Mg4CdZnO6 (space group P-3m1), +2% uniaxial strain along [11-20]
functional: HSE06@PBE
theoretical smallest direct gap: 3.886 eV

MoWSe$_{2}$Te$_{2}$ (space group P3m1), uniaxially strained by -0.8% along [1$\bar{1}$00]
functional: BLYP
theoretical smallest direct gap: 1.195 eV

tetragonal SiS2 (space group I-42d), +1.6% biaxial strain in the (001) plane
functional: HSE06@PBE
theoretical smallest direct gap: 4.485 eV

B1 rubidium bromide, uniaxially strained by -3% along [001]
functional: GW (G0W0 from PBE)
theoretical smallest direct gap: 6.787 eV
measured: unstrained RbBr (Fm-3m): band gap 7.5 eV (at an uncertain temperature)

GeTeO$_{4}$ (space group Cmmm), at the lattice parameters of ZrTeO$_{4}$
functional: r2SCAN meta-GGA
theoretical smallest direct gap: 1.201 eV

ordered GaSe$_{0.25}$S$_{0.75}$ (space group P3m1)
functional: PBE0@PBE
theoretical smallest direct gap: 2.863 eV

Bi$_{3}$Sr$_{2}$K$_{5}$ (space group I4/mmm), at the lattice parameters of K$_{5}$Sr$_{2}$Sb$_{3}$
functional: GGA-PBE
remark: doubtful: the gap is so narrow that the bands may be crossed or inverted
theoretical smallest direct gap: 0.126 eV

cubic strontium titanium trioxide, 12 GPa
functional: AM05
theoretical smallest direct gap: 2.211 eV
measured: SrTiO3 (cubic perovskite, Pm-3m) at ambient pressure: smallest direct gap 3.75 eV (Γ-Γ)

HfSi$_{5}$C$_{6}$ (space group P3m1)
functional: HSE06@PBE
theoretical smallest direct gap: 2.092 eV

Se$_{3}$Cl$_{2}$ (space group P2$_{1}$/c), uniaxially strained by +1.2% along [100]
functional: SCAN
theoretical smallest direct gap: 1.866 eV

ordered AlIn0.5Ga0.5O3 (space group P-3m1, #164)
functional: GGA-PBEsol
theoretical smallest direct gap: 2.544 eV

hexagonal yttrium monoaluminate, 4 GPa
functional: r2SCAN meta-GGA
theoretical smallest direct gap: 4.840 eV

ordered GaTe$_{0.5}$Se$_{0.5}$ (space group P$\bar{6}$m2), -3% axial strain along [1$\bar{1}$00] at fixed cross-section
functional: r2SCAN+rVV10
theoretical smallest direct gap: 0.752 eV
measured: GaTe0.5Se0.5 (alloy, monoclinic, C2/m): band gap 1.8 eV (nanostructure, photoluminescence)

AlInPAs (space group P3m1), -1.6% equibiaxial strain in (0001)
functional: HSE06@PBE
theoretical smallest direct gap: 1.277 eV

rutile germanium(IV) oxide, 10 GPa
functional: PBE+D3
theoretical smallest direct gap: 1.246 eV
measured: GeO2 (rutile, P42/mnm) at ambient pressure: optical gap 5.35 eV (direct-allowed transition)

Pt$_{2}$SnS$_{6}$ (space group P$\bar{3}$m1), +2% equibiaxial strain in (0001)
functional: HSE06 hybrid DFT
theoretical smallest direct gap: 1.582 eV

cubic lanthanum aluminium oxide (space group Pm$\bar{3}$m), uniaxially strained by +1.5% along [110]
functional: PBE+D3
theoretical smallest direct gap: 3.457 eV
measured: unstrained LaAlO3 (perovskite, R-3c): band gap 5.6 eV

Cu3TaAs2I2 (space group Cmm2), +1.5% biaxial strain in the (010) plane, other dimensions held
functional: PW91
theoretical smallest direct gap: 0.814 eV

InCu$_{2}$ScO$_{4}$ (space group C2/m)
functional: r2SCAN0
theoretical smallest direct gap: 3.701 eV

ScY$_{3}$O$_{6}$ (space group P3m1)
functional: PW91
theoretical smallest direct gap: 4.147 eV

zirconium(IV) telluride (ZrTe$_{2}$), two-dimensional crystal, +6% equibiaxial in-plane strain
functional: GGA-PBE
theoretical smallest direct gap: 0.488 eV

ordered Ge$_{0.5}$Si$_{0.5}$O$_{2}$ (space group P$\bar{4}$2$_{1}$m), uniaxially strained by +0.5% along [001]
functional: HSE06@PBE
theoretical smallest direct gap: 4.898 eV

As$_{2}$SeTe$_{2}$ (space group R$\bar{3}$m)
functional: HSE06 hybrid DFT
theoretical smallest direct gap: 0.546 eV

MoWCa$_{2}$O$_{8}$ (space group C2), +0.5% equibiaxial strain in (010)
functional: GGA-PBE
theoretical smallest direct gap: 3.290 eV